compound & space group & system & functional & remark & result & experiment \\
\hline
tetragonal ordered Sn$_{0.25}$Ge$_{0.25}$Si$_{0.5}$ & No. 122 & - & HSE & - & lattice thermal conductivity in its best direction at 300 K by the Boltzmann equation in HSE06 59.10 W/(m K) & - \\
Si3As4 & P-43m & - & HSE & - & lattice thermal conductivity in its best direction at 300 K by the Boltzmann equation in HSE06 19.18 W/(m K) & - \\
monoclinic V$_2$AlO$_6$ & No. 4 & temperature: 300 & HSE & without scattering by spins & lattice thermal conductivity in its best direction at 300 K by the Boltzmann equation in HSE06 9.75 W/(m K); mean lattice thermal conductivity with one isotope of each element at 300 K by the Boltzmann equation in HSE06 6.99 W/(m K); lattice thermal conductivity along a at 300 K by the Boltzmann equation in HSE06 5.63 W/(m K); lattice thermal conductivity along b at 300 K by the Boltzmann equation in HSE06 5.58 W/(m K); lattice thermal conductivity along c at 300 K by the Boltzmann equation in HSE06 9.75 W/(m K) & - \\
tetragonal Al$_2$TeSe$_4$ & No. 87 & - & HSE & - & lattice thermal conductivity in its best direction at 300 K by the Boltzmann equation in HSE06 5.14 W/(m K) & - \\
tetragonal ordered Mg$_{0.5}$Hg$_{0.5}$Te & No. 122 & temperature: 300 & HSE & - & lattice thermal conductivity in its best direction at 300 K by the Boltzmann equation in HSE06 1.23 W/(m K); mean lattice thermal conductivity with one isotope of each element at 300 K by the Boltzmann equation in HSE06 1.23 W/(m K); share of the heat-carrying phonons' scattering that is by four-phonon collisions at 300 K by the Boltzmann equation in HSE06 24.0 %; free path beyond which half of the heat is carried at 300 K by the Boltzmann equation in HSE06 93.0 nm; lattice thermal conductivity along a at 300 K by the Boltzmann equation in HSE06 1.23 W/(m K); lattice thermal conductivity along b at 300 K by the Boltzmann equation in HSE06 1.23 W/(m K) & - \\
tetragonal ordered MgTe$_{0.75}$Se$_{0.25}$ & No. 115 & - & HSE & - & lattice thermal conductivity in its best direction at 300 K by the Boltzmann equation in HSE06 11.97 W/(m K) & - \\
Cu2ZnIn2S5 & C2221 & temperature: 300 & HSE & - & lattice thermal conductivity in its best direction at 300 K by the Boltzmann equation in HSE06 8.07 W/(m K); mean lattice thermal conductivity with one isotope of each element at 300 K by the Boltzmann equation in HSE06 7.69 W/(m K); share of the heat-carrying phonons' scattering that is by four-phonon collisions at 300 K by the Boltzmann equation in HSE06 18.6 %; free path beyond which half of the heat is carried at 300 K by the Boltzmann equation in HSE06 212.5 nm; lattice thermal conductivity along a at 300 K by the Boltzmann equation in HSE06 7.73 W/(m K); lattice thermal conductivity along b at 300 K by the Boltzmann equation in HSE06 7.16 W/(m K) & - \\
tetragonal silver zinc tin sulfide (Ag$_2$ZnSnS$_4$) & No. 82 & - & HSE & - & lattice thermal conductivity in its best direction at 300 K by the Boltzmann equation in HSE06 1.51 W/(m K) & - \\
Ti2VO4 & C2/m & temperature: 300 & HSE & without scattering by spins & lattice thermal conductivity in its best direction at 300 K by the Boltzmann equation in HSE06 21.56 W/(m K); mean lattice thermal conductivity with one isotope of each element at 300 K by the Boltzmann equation in HSE06 18.36 W/(m K); lattice thermal conductivity along a at 300 K by the Boltzmann equation in HSE06 13.09 W/(m K); lattice thermal conductivity along b at 300 K by the Boltzmann equation in HSE06 19.85 W/(m K); lattice thermal conductivity along c at 300 K by the Boltzmann equation in HSE06 21.13 W/(m K) & - \\
trigonal Hf$_2$CN$_4$ & No. 164 & temperature: 300 & HSE & - & lattice thermal conductivity in its best direction at 300 K by the Boltzmann equation in HSE06 3.31 W/(m K); mean lattice thermal conductivity with one isotope of each element at 300 K by the Boltzmann equation in HSE06 3.31 W/(m K); share of the heat-carrying phonons' scattering that is by four-phonon collisions at 300 K by the Boltzmann equation in HSE06 23.9 %; free path beyond which half of the heat is carried at 300 K by the Boltzmann equation in HSE06 7.5 nm; lattice thermal conductivity along a at 300 K by the Boltzmann equation in HSE06 3.30 W/(m K); lattice thermal conductivity along b at 300 K by the Boltzmann equation in HSE06 3.30 W/(m K) & - \\
tetragonal ordered InSb$_{0.5}$As$_{0.5}$ & No. 122 & temperature: 300 & HSE & - & lattice thermal conductivity in its best direction at 300 K by the Boltzmann equation in HSE06 14.28 W/(m K); mean lattice thermal conductivity with one isotope of each element at 300 K by the Boltzmann equation in HSE06 13.99 W/(m K); share of the heat-carrying phonons' scattering that is by four-phonon collisions at 300 K by the Boltzmann equation in HSE06 13.4 %; free path beyond which half of the heat is carried at 300 K by the Boltzmann equation in HSE06 440.9 nm; lattice thermal conductivity along a at 300 K by the Boltzmann equation in HSE06 14.28 W/(m K); lattice thermal conductivity along b at 300 K by the Boltzmann equation in HSE06 14.28 W/(m K) & - \\
orthorhombic Ti$_2$NdLiO$_6$ & No. 26 & - & HSE & - & lattice thermal conductivity in its best direction at 300 K by the Boltzmann equation in HSE06 4.14 W/(m K) & - \\
orthorhombic Pb$_3$GeO$_8$ & No. 71 & temperature: 300 & HSE & - & lattice thermal conductivity in its best direction at 300 K by the Boltzmann equation in HSE06 10.07 W/(m K); mean lattice thermal conductivity with one isotope of each element at 300 K by the Boltzmann equation in HSE06 8.08 W/(m K); share of the heat-carrying phonons' scattering that is by four-phonon collisions at 300 K by the Boltzmann equation in HSE06 9.9 %; free path beyond which half of the heat is carried at 300 K by the Boltzmann equation in HSE06 23.5 nm; lattice thermal conductivity along a at 300 K by the Boltzmann equation in HSE06 10.07 W/(m K); lattice thermal conductivity along b at 300 K by the Boltzmann equation in HSE06 6.54 W/(m K) & - \\
columbite calcium metaniobate & - & - & HSE & - & lattice thermal conductivity in its best direction at 300 K by the Boltzmann equation in HSE06 5.58 W/(m K) & - \\
aluminum arsenide (AlAs) & - & temperature: 300 & HSE & - & lattice thermal conductivity in its best direction at 300 K by the Boltzmann equation in HSE06 97.84 W/(m K); mean lattice thermal conductivity with one isotope of each element at 300 K by the Boltzmann equation in HSE06 97.84 W/(m K); share of the heat-carrying phonons' scattering that is by four-phonon collisions at 300 K by the Boltzmann equation in HSE06 17.2 %; free path beyond which half of the heat is carried at 300 K by the Boltzmann equation in HSE06 376.8 nm; lattice thermal conductivity along a at 300 K by the Boltzmann equation in HSE06 97.84 W/(m K); lattice thermal conductivity along b at 300 K by the Boltzmann equation in HSE06 97.84 W/(m K) & thermal conductivity 0.91 W/(cm K) \\
hexagonal InCa$_3$N$_3$ & No. 176 & - & HSE & - & lattice thermal conductivity in its best direction at 300 K by the Boltzmann equation in HSE06 5.31 W/(m K); rise in the lattice thermal conductivity in HSE06 at 300 K with one isotope of each element 0.5 % & - \\
monoclinic strontium gallate (SrGa$_2$O$_4$) & No. 11 & temperature: 300 & HSE & - & lattice thermal conductivity in its best direction at 300 K by the Boltzmann equation in HSE06 10.18 W/(m K); mean lattice thermal conductivity with one isotope of each element at 300 K by the Boltzmann equation in HSE06 8.21 W/(m K); share of the heat-carrying phonons' scattering that is by four-phonon collisions at 300 K by the Boltzmann equation in HSE06 4.3 %; free path beyond which half of the heat is carried at 300 K by the Boltzmann equation in HSE06 43.0 nm; lattice thermal conductivity along a at 300 K by the Boltzmann equation in HSE06 10.17 W/(m K); lattice thermal conductivity along b at 300 K by the Boltzmann equation in HSE06 8.19 W/(m K) & - \\
orthorhombic calcium scandate (CaSc$_2$O$_4$) & No. 62 & - & HSE & - & lattice thermal conductivity in its best direction at 300 K by the Boltzmann equation in HSE06 11.07 W/(m K) & - \\
YWN3 & C2/c & - & HSE & - & lattice thermal conductivity in its best direction at 300 K by the Boltzmann equation in HSE06 10.98 W/(m K) & - \\
monoclinic CuBaSiTe$_3$ & No. 7 & temperature: 300 & HSE & - & lattice thermal conductivity in its best direction at 300 K by the Boltzmann equation in HSE06 0.31 W/(m K); mean lattice thermal conductivity with one isotope of each element at 300 K by the Boltzmann equation in HSE06 0.29 W/(m K); share of the heat-carrying phonons' scattering that is by four-phonon collisions at 300 K by the Boltzmann equation in HSE06 18.0 %; free path beyond which half of the heat is carried at 300 K by the Boltzmann equation in HSE06 13.3 nm; lattice thermal conductivity along a at 300 K by the Boltzmann equation in HSE06 0.31 W/(m K); lattice thermal conductivity along b at 300 K by the Boltzmann equation in HSE06 0.28 W/(m K) & - \\
orthorhombic RbSbTeO$_6$ & No. 74 & - & HSE & - & lattice thermal conductivity in its best direction at 300 K by the Boltzmann equation in HSE06 4.07 W/(m K) & - \\
YAl2N3 & Cmc21 & - & HSE & - & lattice thermal conductivity in its best direction at 300 K by the Boltzmann equation in HSE06 21.97 W/(m K) & - \\
V2O3(OH)2 & C2/m & temperature: 300 & HSE06+D3 & without scattering by spins & lattice thermal conductivity in its best direction at 300 K by the Boltzmann equation in HSE06 12.73 W/(m K); mean lattice thermal conductivity with one isotope of each element at 300 K by the Boltzmann equation in HSE06 8.45 W/(m K); lattice thermal conductivity along a at 300 K by the Boltzmann equation in HSE06 7.53 W/(m K); lattice thermal conductivity along b at 300 K by the Boltzmann equation in HSE06 12.73 W/(m K); lattice thermal conductivity along c at 300 K by the Boltzmann equation in HSE06 5.27 W/(m K) & - \\
orthorhombic yttrium(III) telluride (Y$_2$Te$_3$) & No. 70 & - & HSE & - & lattice thermal conductivity in its best direction at 300 K by the Boltzmann equation in HSE06 2.64 W/(m K) & - \\
orthorhombic ScTeS & No. 63 & temperature: 300 & HSE & without scattering by electrons; metallic, and in good metals electrons carry most of the heat; the lattice part leaves out scattering by electrons, so may be too high & lattice thermal conductivity in its best direction at 300 K by the Boltzmann equation in HSE06 7.91 W/(m K); mean lattice thermal conductivity with one isotope of each element at 300 K by the Boltzmann equation in HSE06 5.85 W/(m K); lattice thermal conductivity along a at 300 K by the Boltzmann equation in HSE06 7.03 W/(m K); lattice thermal conductivity along b at 300 K by the Boltzmann equation in HSE06 2.32 W/(m K); lattice thermal conductivity along c at 300 K by the Boltzmann equation in HSE06 7.91 W/(m K) & - \\
monoclinic CaSe$_3$O$_8$ & No. 15 & temperature: 300 & HSE06+D3 & - & lattice thermal conductivity in its best direction at 300 K by the Boltzmann equation in HSE06 5.58 W/(m K); mean lattice thermal conductivity with one isotope of each element at 300 K by the Boltzmann equation in HSE06 3.65 W/(m K); share of the heat-carrying phonons' scattering that is by four-phonon collisions at 300 K by the Boltzmann equation in HSE06 4.9 %; free path beyond which half of the heat is carried at 300 K by the Boltzmann equation in HSE06 21.1 nm; lattice thermal conductivity along a at 300 K by the Boltzmann equation in HSE06 2.76 W/(m K); lattice thermal conductivity along b at 300 K by the Boltzmann equation in HSE06 2.79 W/(m K) & - \\
La2ZnO4 & Pnma & - & HSE & - & lattice thermal conductivity in its best direction at 300 K by the Boltzmann equation in HSE06 4.33 W/(m K) & - \\
triclinic Bi$_4$O$_7$ & No. 2 & - & HSE & - & lattice thermal conductivity in its best direction at 300 K by the Boltzmann equation in HSE06 1.31 W/(m K) & - \\
spinel zinc gallate & No. 227 & temperature: 300, grain: 20 & HSE & - & lattice thermal conductivity in its best direction at 300 K by the Boltzmann equation in HSE06 23.34 W/(m K); mean lattice thermal conductivity with one isotope of each element at 300 K by the Boltzmann equation in HSE06 23.70 W/(m K); share of the heat-carrying phonons' scattering that is by four-phonon collisions at 300 K by the Boltzmann equation in HSE06 4.0 %; free path beyond which half of the heat is carried at 300 K by the Boltzmann equation in HSE06 182.5 nm; lattice thermal conductivity along a at 300 K by the Boltzmann equation in HSE06 23.34 W/(m K); lattice thermal conductivity along b at 300 K by the Boltzmann equation in HSE06 23.34 W/(m K) & thermal conductivity 19.46 W/(m K) (polycrystal, 295 K) \\
CuIn2AsS2 & I-4m2 & temperature: 300 & HSE & - & lattice thermal conductivity in its best direction at 300 K by the Boltzmann equation in HSE06 6.89 W/(m K); mean lattice thermal conductivity with one isotope of each element at 300 K by the Boltzmann equation in HSE06 6.51 W/(m K); share of the heat-carrying phonons' scattering that is by four-phonon collisions at 300 K by the Boltzmann equation in HSE06 18.4 %; free path beyond which half of the heat is carried at 300 K by the Boltzmann equation in HSE06 165.9 nm; lattice thermal conductivity along a at 300 K by the Boltzmann equation in HSE06 6.89 W/(m K); lattice thermal conductivity along b at 300 K by the Boltzmann equation in HSE06 6.89 W/(m K) & - \\
Sc4C3 & I-43d & - & HSE & - & lattice thermal conductivity in its best direction at 300 K by the Boltzmann equation in HSE06 11.75 W/(m K); share of the lattice thermal conductivity in HSE06 at 300 K that is left in grains of 50 nm 66.8 % & - \\
chalcopyrite silver gallium telluride & - & temperature: 300 & HSE & - & lattice thermal conductivity in its best direction at 300 K by the Boltzmann equation in HSE06 2.08 W/(m K); mean lattice thermal conductivity with one isotope of each element at 300 K by the Boltzmann equation in HSE06 2.09 W/(m K); share of the heat-carrying phonons' scattering that is by four-phonon collisions at 300 K by the Boltzmann equation in HSE06 21.7 %; free path beyond which half of the heat is carried at 300 K by the Boltzmann equation in HSE06 100.6 nm; lattice thermal conductivity along a at 300 K by the Boltzmann equation in HSE06 2.08 W/(m K); lattice thermal conductivity along b at 300 K by the Boltzmann equation in HSE06 2.08 W/(m K) & thermal conductivity 1 W/(m K) (chalcopyrite, 300 K) \\